When Cl4Zr (P2/c, #13) ((001) biaxial strain, ε = -1.2%) is calculated with PBE+D3(BJ), the volume per atom is 27.1 A^3/atom. Measurements on unstrained Cl4Zr (P2/c) find a volume of 27.82 Å³/atom (diffraction).
We ran PBE+D3(BJ) on HgMg2O4Sn (R3m, #160) and found that its volume per atom is 14.8 A^3/atom.
We ran rVV10 on AlBaHSi (P3m1, #156) and found that its volume per atom is 21.4 A^3/atom.
We ran DFT (r2SCAN) on α-PbO2-type O2Sn (at a pressure of 6 GPa) and found that its volume per atom is 11.5 A^3/atom. Experimentally, O2Sn (P42/mnm) at ambient pressure has a volume of 11.92 Å³/atom (diffraction).
When AlLa2O6Sc (P4/mmm, #123) (at a pressure of 20 GPa) is calculated with PET-OMAD-S (machine-learned potential), the volume per atom is 11.0 A^3/atom.
When TiCuW2 (R3m) is calculated with PET-OMat-S (machine-learned potential), the volume per atom is 15.6 A^3/atom.
We ran DFT (r2SCAN) on TaNbP2 (Imm2) (+3% uniaxial strain along [010]) and found that its volume per atom is 16.0 A^3/atom.
When Cu4Eu3Ga7 (C2/m, #12) is calculated with PBE+U, the volume per atom is 19.4 A^3/atom.
We ran DFT-PBEsol on zinc blende GeSi and found that its volume per atom is 21.3 A^3/atom.
We ran SevenNet-l3i5 (machine-learned potential) on CCo3Zn (Pm-3m, #221) and found that its volume per atom is 10.4 A^3/atom.
We ran r²SCAN+rVV10 on trigonal Se (-1.5% [11-20] uniaxial strain) (remark: doubtful: it relaxed to a cell whose proportions differ from the given one's by over 8%) and found that its volume per atom is 26.7 A^3/atom. As measured, unstrained Se (P3221) has a volume of 27.10 Å³/atom (diffraction).
When wurtzite MgO (P63mc, #186) is calculated with SevenNet-l3i5 (machine-learned potential), the volume per atom is 12.2 A^3/atom. Experiment gives MgO (Fm-3m) a volume of 9.44 Å³/atom (diffraction).
We ran vdW-DF-C09 on cubic PbTiO3 (Pm-3m) (started as Pmmm) and found that its volume per atom is 12.2 A^3/atom. In experiments on PbTiO3 (P4mm), the volume is 12.62 Å³/atom (298 K, diffraction).
We ran DFT (r2SCAN) on calcite-type CCdO3 and found that its volume per atom is 11.6 A^3/atom. In experiments on it, the volume is 11.39 Å³/atom (diffraction).
We ran MACE-MPA-0 (machine-learned potential) on La3O6Y (Cm, #8) and found that its volume per atom is 15.9 A^3/atom.
When Al6CoNiRu (P3m1, #156) is calculated with DFT-PBEsol, the volume per atom is 15.3 A^3/atom.